Calculated properties

LiCr2P5O16 in Pc; r2SCAN+U; energy of formation -2.5 eV per atom
BaPdZn(10-12) slab in P63/mmc; r2SCAN meta-GGA; surface energy 0.6 J/m²
Nb5S8 in C2/m; r2SCAN+rVV10; energy of formation -1.3 eV per atom
WCo7(0001) slab in P-6m2; r2SCAN meta-GGA; adsorption energy of O by r2SCAN -1.216 eV
CeCuSi2 in Cmcm; r2SCAN meta-GGA; largest atomic moment 0.90 μB; magnetisation 0.00 T; size of the spin polarisation at Fermi level 0.00 %; lead of parallel spins over the best other order -4 meV per magnetic atom
GdGa2 in P6/mmm; r2SCAN meta-GGA; net moment 0.0 μB per atom
Mg3Nb6O11 in P-3m1; r2SCAN meta-GGA; density 5.66 g/cm³; energy above competing phases -18 meV/atom; cohesive energy 6.43 eV/atom
CaAs2O6 in P-31m; a hybrid's calculation of manganese's light (HSE06 ΔSCF on r2SCAN+U's structure, scaled to measurement); energy of Mn²⁺'s emission 2.464 eV